{"compound": "C40 CrSi2", "space_group": "P6222", "method": "DFT (PBEsol)", "mean atomic volume [Å3/atom]": 11.6, "expt.": "volume 12.02 Å³/atom (diffraction)"}
{"compound": "HfTa₃O₈", "space_group": "C2/m, No. 12", "method": "PET-OMat-S (machine-learned potential)", "mean atomic volume [Å3/atom]": 12.2}
{"compound": "zeta′-Au₅Sn", "system": "ε_[11̄00] = -4.5%, uniaxial", "method": "PET-OMat-S (machine-learned potential)", "mean atomic volume [Å3/atom]": 18.8, "expt.": "unstrained Au5Sn (R32): volume 17.88 Å³/atom (diffraction)"}
{"compound": "TaWMo₂S₈", "space_group": "P3m1, No. 156", "method": "PBE+D3(BJ)", "mean atomic volume [Å3/atom]": 17.7}
{"compound": "Ge2ZrTiO6", "space_group": "Pmm2", "method": "DFT (PBE)", "mean atomic volume [Å3/atom]": 13.5}
{"compound": "Ga₂B₂N₃P", "space_group": "Pmm2, No. 25", "method": "DFT-LDA", "mean atomic volume [Å3/atom]": 12.9}
{"compound": "TaWCN", "space_group": "Pmm2, No. 25", "method": "MACE-MPA-0 (machine-learned potential)", "mean atomic volume [Å3/atom]": 10.6}
{"compound": "SnSb", "space_group": "P4/mmm, No. 123", "system": "ε_[110] = +0.75%, uniaxial", "method": "r2SCAN meta-GGA", "mean atomic volume [Å3/atom]": 28.9, "expt.": "unstrained SnSb (Fm-3m): volume 28.79 Å³/atom (diffraction)"}
{"compound": "CsBiF₄", "space_group": "R3̄m, No. 166", "system": "pressure: 1.5 GPa", "method": "DFT (PBEsol)", "mean atomic volume [Å3/atom]": 19.0}
{"compound": "Sn₂Ge₂SSe₇", "space_group": "Cm, No. 8", "method": "rev-vdW-DF2", "mean atomic volume [Å3/atom]": 24.3}
{"compound": "C15 Laves phase BaPd₂", "system": "+1.6% biaxial strain parallel to (001)", "method": "RPBE", "mean atomic volume [Å3/atom]": 23.2}
{"compound": "wurtzite AlP", "method": "DFT-LDA", "mean atomic volume [Å3/atom]": 20.0}
{"compound": "MoNbTe4", "space_group": "P-6m2", "method": "DFT-LDA", "mean atomic volume [Å3/atom]": 24.4}
{"compound": "Ba₂ZrTiO₆", "space_group": "Fm3̄m, No. 225", "system": "pressure: 6 GPa", "method": "rigid-ion Morse (force field)", "mean atomic volume [Å3/atom]": 13.3}
{"compound": "L21-Ni₂TiAl", "method": "PET-OMat-S (machine-learned potential)", "mean atomic volume [Å3/atom]": 12.7}
{"compound": "CdZnTe₂", "space_group": "Pmn2₁, No. 31", "system": "+2% biaxial strain parallel to (001)", "method": "PBE+D3", "mean atomic volume [Å3/atom]": 31.9}